Simulation summary

orthorhombic GeS (space group Pnma), +3% biaxial strain in the (100) plane, other dimensions held by DFT-PBEsol (remark: doubtful) -> harmonic mean of the directional hole effective masses 0.550 mₑ; vs experiment: unstrained GeS (orthorhombic layered, Pnma): hole mass = 2.44 m_e (along c, 77 K, ARPES)
GeSi2N4 (space group Pm), -1.5% biaxial strain in the (010) plane by AM05 -> calculated Eg (direct) 3.739 eV
Sc2InAl2N5 (space group Immm), at 4.5 GPa by DFT-PBEsol -> first-shell N bond distance (max.) 2.258 Å, (V − V0)/V0 -1.973 %
Au2BiAsO8 (space group C2, No. 5), uniaxial [100] strain of +3% by PW91 -> electron band mass 1.47 mₑ